Computed values

Task: estimate the PBE+D3(BJ) result for cubic AlSb.
Answer: calculated largest eigenvalue gap in the neighborhood of the Fermi level 1.259 eV and calculated electronic gap between occupied and empty levels 1.259 eV
When AlSb (F-43m) is measured, the band gap is 1.65 eV (indirect).

Task: estimate the MS2 result for Al3H6NaO14Se2 (No. 166).
Answer: calculated largest eigenvalue gap in the neighborhood of the Fermi level 3.929 eV and calculated electronic gap between occupied and empty levels 3.929 eV

Task: estimate the HSE06@PBE result for a carbon substitutional on nitrogen (next to 3 Ge) in ordered Ge1.5Si1.5N4 (No. 146) (on 1 of 16 sublattice sites) (remark: doubtful).
Answer: calculated largest eigenvalue gap in the neighborhood of the Fermi level 2.358 eV

Q: What does HSE06 hybrid DFT give for a boron substitutional on beryllium in BeNaSb (No. 194) (-1.6% (0001) epitaxial strain, dopant fraction 1/8) (remark: doubtful)?
A: The calculated largest eigenvalue gap in the neighborhood of the Fermi level is 0.558 eV, the net spin magnetic moment per cell is 0.500 Bohr magnetons and the largest single-site spin moment (m_max) is 0.126 Bohr magnetons.

Task: estimate the HSE06 hybrid DFT result for a magnesium substitutional on cadmium in zinc-blende CdO (on 1 of 16 sublattice sites).
Answer: calculated largest eigenvalue gap in the neighborhood of the Fermi level 1.182 eV and calculated electronic gap between occupied and empty levels 1.182 eV
In experiments on undoped CdO (Fm-3m), the optical gap is 2.5 eV.

Task: estimate the DFT (PBE) result for a calcium substitutional on sodium (4-fold site) in CrNa2O4 (No. 63) (on 1 of 12 sublattice sites).
Answer: calculated largest eigenvalue gap in the neighborhood of the Fermi level 2.691 eV and calculated electronic gap between occupied and empty levels 0.000 eV

Q: What does HSEsol give for O2Ti (No. 227)?
A: The calculated largest eigenvalue gap in the neighborhood of the Fermi level is 4.856 eV and the calculated electronic gap between occupied and empty levels is 4.856 eV.
As measured, O2Ti (phase not stated) has a band gap of 3.0 eV (298 K).

Task: estimate the DFT (PBE) result for Ni substituting for Ag in AgCd2CCl (Pm) (1 in 6) (remark: doubtful).
Answer: calculated largest eigenvalue gap in the neighborhood of the Fermi level 0.288 eV

Q: What does HSE06@PBE give for a neutral Si-on-Zn antisite in ZnSiCl6 (R-3) (32-atom cell)?
A: The calculated largest eigenvalue gap in the neighborhood of the Fermi level is 2.644 eV and the calculated electronic gap between occupied and empty levels is 2.644 eV.

Task: estimate the DFT (PBEsol) result for a neutral Ba vacancy in Ba2ZrTiO6 (Fm-3m) (30-atom cell).
Answer: calculated largest eigenvalue gap in the neighborhood of the Fermi level 2.266 eV and calculated electronic gap between occupied and empty levels 0.000 eV
Experimentally, undoped Ba2ZrTiO6 (alloy, Pm-3m) has a band gap of 3.3 eV (diffuse reflectance).

Q: What does r2SCAN+rVV10 give for BaCaO6Ti2 (No. 99)?
A: The calculated largest eigenvalue gap in the neighborhood of the Fermi level is 2.050 eV and the calculated electronic gap between occupied and empty levels is 2.050 eV.

Task: estimate the revTPSS result for O substituting for F in PbFCl (P63/mmc) (25% O).
Answer: calculated largest eigenvalue gap in the neighborhood of the Fermi level 2.374 eV and calculated electronic gap between occupied and empty levels 0.000 eV
Experimentally, undoped PbFCl (P4/nmm) has an optical gap of 4.59 eV (single crystal, transmission edge).

Task: estimate the r2SCAN meta-GGA result for ordered In0.5Al0.5Sb (No. 156).
Answer: calculated largest eigenvalue gap in the neighborhood of the Fermi level 0.839 eV and calculated electronic gap between occupied and empty levels 0.839 eV

Q: What does DFT-LDA give for a neutral Ga interstitial in β-Ga2Se3 (Cc) (30-atom cell)?
A: The calculated largest eigenvalue gap in the neighborhood of the Fermi level is 0.716 eV and the calculated electronic gap between occupied and empty levels is 0.000 eV.
In experiments on undoped Ga2Se3 (β, Cc), the band gap is 2.04 eV (77 K, indirect, electroabsorption).

Q: What does LAK give for a neutral missing silicon atom (site 2 of 2) in Na2Se5Si2 (No. 63) (36-atom host supercell)?
A: The calculated largest eigenvalue gap in the neighborhood of the Fermi level is 0.689 eV and the calculated electronic gap between occupied and empty levels is 0.689 eV.

Task: estimate the r2SCAN meta-GGA result for a zinc substitutional on boron (site 2 of 4) in B4GaP5 (No. 8) (on 1 of 12 sublattice sites).
Answer: calculated largest eigenvalue gap in the neighborhood of the Fermi level 0.659 eV and calculated electronic gap between occupied and empty levels 0.000 eV